rhombohedral K3LuCl6 (R-3c) by GGA-PBE -> mean atomic volume 32.9 Å^3/atom
Ba2CoO3I (P4/nmm) by r2SCAN+U+rVV10 -> mean atomic volume 20.4 Å^3/atom
rhombohedral Ag2YBiS4 (R-3m) by r2SCAN+rVV10 -> mean atomic volume 21.4 Å^3/atom
orthorhombic LiCuGe (Cmcm) by GGA-PBEsol -> mean atomic volume 13.9 Å^3/atom
monoclinic CoMn2F6 (P2/m) by r2SCAN+U -> mean atomic volume 12.6 Å^3/atom
tetragonal MnNi2Cu (P4/mmm) by GGA-PBE -> mean atomic volume 11.7 Å^3/atom
Ba2BeF6 (P-3m1) by HSE06 -> mean atomic volume 13.3 Å^3/atom
tetragonal MgSnN2 (I-42d) by r²SCAN -> mean atomic volume 13.9 Å^3/atom
triclinic Ni3TeO6 (P1) by r2SCAN+U -> mean atomic volume 10.6 Å^3/atom [expt.: Ni3TeO6 (R3): volume 10.34 Å³/atom (diffraction)]
Na2NiCoO4 (P2/m) by r²SCAN -> mean atomic volume 9.5 Å^3/atom
ReO3Br (Cm) by r2SCAN+rVV10 -> mean atomic volume 18.4 Å^3/atom
trigonal NaCuNiF6 (P312) by r2SCAN+U -> mean atomic volume 12.3 Å^3/atom
orthorhombic MgNi2(BO3)2 (Pnnm) by r2SCAN+U -> mean atomic volume 9.1 Å^3/atom
monoclinic Cs2Pa(O2)F5 (C2/c) by r2SCAN+rVV10 -> mean atomic volume 18.1 Å^3/atom
orthorhombic LiAlS2 (Pna21) by r2SCANh -> mean atomic volume 19.8 Å^3/atom
ThCuGa (I41md) by GGA-PBEsol -> mean atomic volume 20.5 Å^3/atom
monoclinic NbI4 (Cc) by r2SCAN+rVV10 -> mean atomic volume 35.8 Å^3/atom
TbPd3Ge4 (C2/m) by r²SCAN -> mean atomic volume 17.9 Å^3/atom
trigonal LaMnI (P-3m1) by r2SCAN+rVV10 -> mean atomic volume 32.4 Å^3/atom
LaPdGa2 (Cmcm) by r²SCAN -> mean atomic volume 20.6 Å^3/atom
tetragonal Mn2Pt5Zn (P4mm) by r²SCAN -> mean atomic volume 14.7 Å^3/atom
monoclinic HfTa2O7 (C2/c) by GGA-PBE -> mean atomic volume 12.6 Å^3/atom
orthorhombic K2NaMnP2 (Ibam) by GGA-PBE -> mean atomic volume 25.1 Å^3/atom
monoclinic Sr2Sb2O2S3 (C2/c) by r²SCAN -> mean atomic volume 23.5 Å^3/atom
K2LiBO3 (C2/m) by r²SCAN -> mean atomic volume 16.2 Å^3/atom [expt.: K2LiBO3 (C2): volume 13.66 Å³/atom (diffraction)]
tetragonal CsMnO2 (I41/amd) by r2SCAN+U -> mean atomic volume 20.0 Å^3/atom
orthorhombic PrBS3 (Pna21) by GGA-PBE -> mean atomic volume 21.0 Å^3/atom [expt.: volume 20.15 Å³/atom (295 K, diffraction)]
cubic SBrCl3 (I-43m) by r2SCAN+D4 -> mean atomic volume 28.6 Å^3/atom
triclinic P4S5I2 (P1) by r2SCAN+rVV10 -> mean atomic volume 29.3 Å^3/atom
cubic Li2PtAl (F-43m) by r2SCAN+rVV10 -> mean atomic volume 13.5 Å^3/atom [expt.: volume 13.47 Å³/atom (diffraction)]
monoclinic Mn(BF4)F2 (P21) by r2SCAN+U+rVV10 -> mean atomic volume 11.8 Å^3/atom
triclinic Ga2Cr3O8 (P-1) by r2SCAN+U -> mean atomic volume 9.7 Å^3/atom